Crystal & Space group & System & Method & Remark & Result & experimental value \\
\hline
4H-SiC & - & - & EDIP (force field) & - & S-wave velocity of the polycrystalline material 6.888 km s⁻¹; Debye temperature from elastic constants 1041 K & Debye temperature 1300 K (4H, 300 K); SiC (phase not stated): transverse speed of sound 7640 m/s (ceramic, density 3.1 g/cm3, acoustic microscopy pulse echo) \\
YAlN$_{2}$ & #46 & - & PET-OMAD-S (machine-learned potential) & - & S-wave velocity of the polycrystalline material 2.718 km s⁻¹; Debye temperature from elastic constants 379.6 K & - \\
wurtzite LiBr & P63mc & - & DFT (r2SCAN) & - & S-wave velocity of the polycrystalline material 1.570 km s⁻¹; Debye temperature from elastic constants 178.9 K & LiBr (NaCl structure, Fm-3m): Debye temperature 249 K (298 K, from elastic constants, from room-temperature elastic constants); LiBr (rock salt, Fm-3m): transverse speed of sound 2.059 km/s (300 K, Hill average of single-crystal elastic constants, ultrasonic pulse) \\
SnGe4Si7 & Cm & - & DFT (r2SCAN) & - & S-wave velocity of the polycrystalline material 3.920 km s⁻¹; Debye temperature from elastic constants 460.2 K & - \\
Al$_{6}$P$_{2}$NAs$_{3}$ & #157 & - & DFT-PBE & - & S-wave velocity of the polycrystalline material 3.791 km s⁻¹; Debye temperature from elastic constants 463.7 K & - \\
Si-III & - & - & modified Tersoff (force field) & - & S-wave velocity of the polycrystalline material 2.735 km s⁻¹; Debye temperature from elastic constants 351.3 K & Debye temperature 517 K (polycrystal, calorimetric, low-temperature heat capacity); Si (diamond, Fd-3m): transverse speed of sound 5845 m/s (298 K) \\
Al$_{3}$PAs$_{2}$ & #119 & - & DFT (r2SCAN) & - & S-wave velocity of the polycrystalline material 3.789 km s⁻¹; Debye temperature from elastic constants 446.7 K & - \\
Ga$_{2}$AlP$_{2}$As & #156 & - & DFT-PBE & - & S-wave velocity of the polycrystalline material 3.469 km s⁻¹; Debye temperature from elastic constants 410.2 K & - \\
Pb$_{2}$SSe & #227 & - & PET-OMAD-S (machine-learned potential) & - & S-wave velocity of the polycrystalline material 1.742 km s⁻¹; Debye temperature from elastic constants 192.8 K & - \\
CuAu-ordered GaAlAs2 & P-4m2 & - & DFT-PBE & - & S-wave velocity of the polycrystalline material 3.049 km s⁻¹; Debye temperature from elastic constants 350.7 K & - \\
HfZr$_{3}$O$_{8}$ & #15 & - & SevenNet-0+D3(BJ) (machine-learned potential) & - & S-wave velocity of the polycrystalline material 2.795 km s⁻¹; Debye temperature from elastic constants 416.1 K & - \\
TiO$_{2}$ & #154 & - & GFN1-xTB (tight binding) & - & S-wave velocity of the polycrystalline material 2.127 km s⁻¹; Debye temperature from elastic constants 278.9 K & TiO2 (P42/mnm): transverse speed of sound 5.14 km/s (Voigt-Reuss-Hill average of measured elastic constants); TiO2 (phase not stated): Debye temperature 760 K (limit as T approaches 0 K) \\
GeTiO$_{4}$ & #65 & - & DFT (r2SCAN) & - & S-wave velocity of the polycrystalline material 5.086 km s⁻¹; Debye temperature from elastic constants 784.8 K & - \\
YLuO$_{3}$ & #11 & - & DFT-PBEsol & - & S-wave velocity of the polycrystalline material 2.460 km s⁻¹; Debye temperature from elastic constants 353.3 K & - \\
rock-salt CdS & #225 & - & DFT-PBE & - & S-wave velocity of the polycrystalline material 2.419 km s⁻¹; Debye temperature from elastic constants 293.1 K & CdS (P63mc): transverse speed of sound 1.79 km/s; CdS (hexagonal, P63mc): Debye temperature 215 K \\
CdCuSSe & #25 & - & DFT-PBE & - & S-wave velocity of the polycrystalline material 1.459 km s⁻¹; Debye temperature from elastic constants 171.4 K & - \\
YScSi$_{2}$O$_{7}$ & #15 & 33% unlike-species pairs, C2 ordering & SevenNet-0 (machine-learned potential) & - & S-wave velocity of the polycrystalline material 4.011 km s⁻¹; Debye temperature from elastic constants 574.1 K & - \\
WMoIrPt & #25 & - & DFT-PBE & - & S-wave velocity of the polycrystalline material 3.097 km s⁻¹; Debye temperature from elastic constants 413.4 K & - \\
HfZrN$_{2}$ & #8 & - & SevenNet-l3i5 (machine-learned potential) & - & S-wave velocity of the polycrystalline material 3.459 km s⁻¹; Debye temperature from elastic constants 502.3 K & - \\
ZnSe & #136 & - & DFT-PBEsol & doubtful & S-wave velocity of the polycrystalline material 1.920 km s⁻¹ & ZnSe (F-43m): transverse speed of sound 2.46 km/s \\
cubic perovskite BaTiO$_{3}$ & - & - & DFT-PBEsol & - & S-wave velocity of the polycrystalline material 4.342 km s⁻¹; Debye temperature from elastic constants 617.0 K & BaTiO3 (P4mm): transverse speed of sound 3160 m/s (298 K, poled ceramic, constant D (piezoelectrically stiffened)) \\
YScAlN$_{3}$ & #15 & - & PET-MAD-S 1.6 (machine-learned potential) & - & S-wave velocity of the polycrystalline material 5.166 km s⁻¹; Debye temperature from elastic constants 750.2 K & - \\
SrCaMg$_{4}$Sb$_{4}$ & #10 & - & DFT-PBEsol & - & S-wave velocity of the polycrystalline material 2.571 km s⁻¹; Debye temperature from elastic constants 277.0 K & - \\
TiVC$_{2}$ & #227 & - & GFN1-xTB (tight binding) & - & S-wave velocity of the polycrystalline material 4.778 km s⁻¹; Debye temperature from elastic constants 759.5 K & - \\
NbMo & #65 & - & DFT-PBEsol & - & S-wave velocity of the polycrystalline material 2.938 km s⁻¹; Debye temperature from elastic constants 386.8 K & Nb0.5Mo0.5 (alloy, bcc, Im-3m): Debye temperature 380 K (calorimetric) \\
MgZn$_{3}$Se$_{4}$ & #8 & - & DFT-PBE & - & S-wave velocity of the polycrystalline material 2.231 km s⁻¹; Debye temperature from elastic constants 256.0 K & - \\
CsCl-type NiAl & - & - & DFT-PBE & - & S-wave velocity of the polycrystalline material 3.503 km s⁻¹; Debye temperature from elastic constants 507.5 K; C11 202.7 GPa; C12 137.1 GPa; C13 135.5 GPa; C33 207.3 GPa & C11 212 GPa (B2, single crystal, 298 K), C12 143 GPa (B2, single crystal, 298 K) \\
TiNbAlC & P-6m2 & P-6m2 order with 0% unlike pairs & PET-MAD-S 1.6 (machine-learned potential) & - & S-wave velocity of the polycrystalline material 4.711 km s⁻¹; Debye temperature from elastic constants 639.0 K & - \\
TiNi$_{2}$Zn & #47 & - & DFT-PBE & - & S-wave velocity of the polycrystalline material 2.532 km s⁻¹; Debye temperature from elastic constants 361.2 K & - \\
wurtzite GaP & P63mc & - & DFT (r2SCAN) & - & S-wave velocity of the polycrystalline material 3.688 km s⁻¹; Debye temperature from elastic constants 444.8 K & GaP (F-43m): transverse speed of sound 3.75 km/s; GaP (zincblende, F-43m): Debye temperature 445 K \\
Si$_{4}$GeSn$_{3}$ & #3 & - & DFT (LDA) & - & S-wave velocity of the polycrystalline material 3.092 km s⁻¹; Debye temperature from elastic constants 352.1 K & - \\
NbP & #225 & - & DFT-PBE & - & S-wave velocity of the polycrystalline material 3.694 km s⁻¹; Debye temperature from elastic constants 483.8 K & - \\